| Crystal | Space group | System | Method | Remark | Result | observed |
|---|---|---|---|---|---|---|
| hexagonal La2O3 | P-3m1 | - | MS2 | without LO-TO splitting | highest zone-center phonon 440 cm-1 | highest zone-centre phonon 408 cm⁻¹ (single crystal, Raman spectroscopy) |
| TiNbW2Co8 | P3m1 | +2.25% biaxial strain in the (11-20) plane | rSCAN | - | magnetic moment 1.08 μB/atom | - |
| GaTe | - | sheet, in-plane εxx = εyy = -1.2% | HSE06@PBE | - | theoretical band gap 2.22 eV | - |
| trigonal Se | P3121 | - | r²SCAN | - | volume 29.0 Å³/atom | volume 27.26 Å³/atom (diffraction) |